Benchmark for vacancy-ordered double perovskite K2TiCl6

### Lattice constant a
| source | value | notes |
|---|---|---|
| experiment | 9.78 Å | cubic |
| HSE06 hybrid DFT | 9.961 Å | calculated |
| r2SCAN meta-GGA | 9.793 Å | calculated |
| DFT (PBE) | 10.02 Å | calculated |
| DFT (PBEsol) | 9.716 Å | calculated |

### Volume
| source | value | notes |
|---|---|---|
| experiment | 26.08 Å³/atom | diffraction |
| PET-MAD-S 1.6 (machine-learned potential) | 26.28 Å³/atom | calculated |
| SevenNet-l3i5 (machine-learned potential) | 27.99 Å³/atom | calculated |
| MACE-MPA-0 (machine-learned potential) | 28.92 Å³/atom | calculated |
| DFT (PBE) | 27.91 Å³/atom | calculated |
| WC | 25.77 Å³/atom | calculated |
| r²SCAN+U+rVV10 | 25.32 Å³/atom | calculated |
| DFT (PBEsol) | 25.47 Å³/atom | calculated |
| HSE06 hybrid DFT | 27.45 Å³/atom | calculated |
| PET-OMAD-S (machine-learned potential) | 25.58 Å³/atom | calculated |
| r²SCAN+rVV10 | 25.23 Å³/atom | calculated |
| r2SCAN meta-GGA | 26.29 Å³/atom | calculated |
| DFT-LDA | 23.09 Å³/atom | calculated |

### Density
| source | value | notes |
|---|---|---|
| experiment | 2.4 g/cm³ | 298 K |
| DFT (PBE) | 2.22 g/cm³ | calculated |
| r²SCAN+rVV10 | 2.48 g/cm³ | calculated |
| r²SCAN+U+rVV10 | 2.47 g/cm³ | calculated |
| r2SCAN meta-GGA | 2.38 g/cm³ | calculated |
| HSE06 hybrid DFT | 2.277 g/cm³ | calculated |
| DFT (PBEsol) | 2.454 g/cm³ | calculated |

### Formation energy
| source | value | notes |
|---|---|---|
| experiment | -1747 kJ/mol, or -2.012 eV/atom | formation enthalpy |
| experiment | -1761 kJ/mol, or -2.028 eV/atom | formation enthalpy, powder, 298.15 K, National Bureau of Standards evaluation of thermochemical measurements |
| DFT (PBE) | -1.835 eV/atom | calculated |
| DFT-LDA | -2.137 eV/atom | calculated |
| PET-MAD-S 1.6 (machine-learned potential) | -2.095 eV/atom | calculated |
| DFT (PBEsol) | -1.863 eV/atom | calculated |
| r²SCAN+rVV10 | -2.151 eV/atom | calculated |
| r²SCAN+U+rVV10 | -2.035 eV/atom | calculated |
| HSE06 hybrid DFT | -1.94 eV/atom | calculated |
| SevenNet-l3i5 (machine-learned potential) | -1.831 eV/atom | calculated |
| r2SCAN meta-GGA | -2.083 eV/atom | calculated |